DFT results

Formula  Space group  Case  Method  Remark  Result  expt.
hexagonal CoNi2InSb  #187  uniaxial [1-100] strain of -1.5%  PBEsol  -  volume 15.0 Å³/atom  -
orthorhombic TiBi2Sb  #36  -  HSE06  -  theoretical band gap 0.00 eV  -
CoSn  Pm-3m  on the lattice of CoAl  r2SCAN-L  doubtful  net magnetic moment 0.01 μB/atom  -
cubic AlPb2TaO6  #225  -  MACE-MPA-0 (machine-learned potential)  -  shear modulus (Hill average) 80.39 GPa; Young's modulus (Hill average) 207.7 GPa; Poisson's ratio (Hill average) 0.292; longitudinal speed of sound in a polycrystal 5.362 km/s; transverse speed of sound in a polycrystal 2.908 km/s; elastic Debye temperature 415.7 K  -
orthorhombic CBr2S4  #33  -  HSE06  doubtful: it includes the strain energy of another functional's geometry  formation energy 0.13 eV/atom  -
tetragonal Cu2InMnSe4  #121  -  r2SCAN  -  formation energy -0.57 eV/atom  -
orthorhombic Ti2Tl3  #43  [001]–[010] shear strain: +3.6%  PBEsol  -  density of states within about 0.2 eV of the Fermi level 0.721 states/eV per atom; energy relative to the unstrained cell 3.068 meV/atom; shear stress 1.307 GPa  -
Ga3N2P  R32  on the lattice of Ga3N2As  rVV10  -  hole mass (harmonic mean over directions) 1.940 m_e  -
hexagonal TaW3Se8  #187  uniaxial [11-20] strain of -1%  r2SCAN+D3(BJ)  -  volume 20.8 Å³/atom  -
trigonal Sr3Mg2Ag2Sb4  #164  -  r2SCAN  -  formation energy -0.90 eV/atom  -
monoclinic Zr2WTiTe8  #12  under biaxial strain of -4.5% in the (100) plane  rev-vdW-DF2  doubtful: two programs disagree under rev-vdW-DF2  energy relative to the unstrained cell 34.31 meV/atom  -
orthorhombic Ba2ZnO3  #71  uniaxial [100] strain of +2%  HSE06  doubtful: two programs disagree under PBEsol  shortest distance from Ba to its first shell of neighbours 2.671 Å  -
rhombohedral Ni5CuSb2  #166  -  PET-OMat-S (machine-learned potential)  -  volume 13.1 Å³/atom  -
tetragonal Bi2O2Se  #139  -  vdW-DF2  -  volume 20.8 Å³/atom  volume 18.49 Å³/atom (diffraction)
Ti2Cd  P63/mmc  -  MACE-MPA-0 (machine-learned potential)  -  bulk modulus 107 GPa  -
monoclinic HfTi2Se6  #12  under biaxial strain of -2.4% in the (001) plane  WC  -  density of states within about 0.2 eV of the Fermi level 0.165 states/eV per atom  -